Computed values

1. ordered Cd0.5Zn0.5Se (P-4m2), biaxial ε∥ = +2%, (001) plane: MACE-MPA-0 (machine-learned potential) atomic volume 27.2 A^3/atom
2. Ca2CdSnF8 (P4mm): PBE+D3(BJ) atomic volume 15.1 A^3/atom
3. VN (P63mc): CHGNet 0.3.0 (machine-learned potential) (remark: doubtful: it relaxed to a cell whose proportions differ from the given one's by over 8%) atomic volume 10.6 A^3/atom [experimental value: VN (Fm-3m): volume = 8.82 Å³/atom (293 K, diffraction)]
4. aluminum niobate (P-4m2), P = 10 GPa: PBEsol atomic volume 9.3 A^3/atom